At the optB86b-vdW level, MnSiO3 [P21/c] shows a bulk modulus B of 85 GPa. Experimentally, it has a bulk modulus of 102 GPa (clinopyroxene P21/c).
At the MS2 level, chalcopyrite cadmium germanium arsenide shows a bulk modulus B of 62 GPa. Experimentally, it has a bulk modulus of 69.7 GPa.
According to PBEsol, zinc oxide (ZnO) has a V/N of 11.8 Å³/atom. Experimentally, it has a volume of 11.90 Å³/atom (298 K, diffraction).
According to DD-RSH-CAM with spin-orbit coupling, Rb3Sb2Br9 [P-3m1, #164] (at the r2SCAN+rVV10 geometry) has a calculated min. direct gap of 2.97 eV. In experiments on it, the optical gap is 2.48 eV.
According to PET-OMat (a learned potential that was trained on PBE), at its own relaxed structure and not DFT's, B2 nickel monoaluminide [Pm-3m, #221] has a V/N of 12.0 Å³/atom. When NiAl (Pm-3m) is measured, the volume is 11.96 Å³/atom (diffraction).
According to HSE06, ZrSiO4 [I41/amd] has a calculated E_gap of 6.48 eV. When ZrSiO4 (I41/amd) is measured, the band gap is 7.1 eV (estimate from synchrotron-excited luminescence spectra).
At the PET-OMat (a learned potential that was trained on PBE), at its own relaxed structure and not DFT's level, beta-cobalt aluminide shows a V/N of 11.6 Å³/atom.
At the HSE06 level, Dy3Ga5O12 [Ia-3d] (on the HSE06+D3 structure) (remark: of the electrons alone, at long wavelengths) shows an index of refraction (n) of 1.92 and a birefringence Δn of 0.000.
According to optB88-vdW, BiCsGeS4 [P2_1/c, #14] has a V/N of 28.7 Å³/atom. When it is measured, the volume is 28.72 Å³/atom (153 K, diffraction).
According to optB88-vdW, Tl2TeBr6 [P4/mnc, #128] has a cell length a of 7.333 angstrom and a c-axis length of 11.139 angstrom. Experimentally, it has a = 7.468, c = 10.682 Å (diffraction).
According to HSE06, cubic perovskite calcium titanate has a V/N of 11.3 Å³/atom. Experiment gives CaTiO3 (Pnma) a volume of 11.17 Å³/atom (diffraction).
According to HSE06, Ba4Au3Ge20 (barium gold germanide) [Pm-3n, #223] has a cell length a of 10.849 angstrom. Experiment gives it a = 10.799 Å (diffraction).
At the r2SCAN, corrected for spin-orbit coupling level, neodymium(III) telluride (Nd2Te3) [Pnma, #62] (remark: 4f levels left out) shows a calculated min. direct gap of 0.05 eV. In the lab, Nd2Te3 (Th3P4 type, I-43d) shows a band gap of 0.6 eV.
At the r2SCAN+D3 level, Nb2K3AsSe11 [Cc, #9] shows a V/N of 27.5 Å³/atom. When it is measured, the volume is 27.76 Å³/atom (diffraction).
According to G0W0 from PBE, wurtzite magnesium telluride [P6_3mc, #186] (at the r2SCAN+rVV10 geometry) has a calculated E_gap of 3.80 eV. In experiments on it, the band gap is 3.49 eV (β, wurtzite, direct).
At the mBJ level, alpha-Sn [Fd-3m] (on the r2SCAN structure) shows a calculated E_gap of 0.00 eV. In experiments on it, the band gap is 0 eV (at an unstated temperature).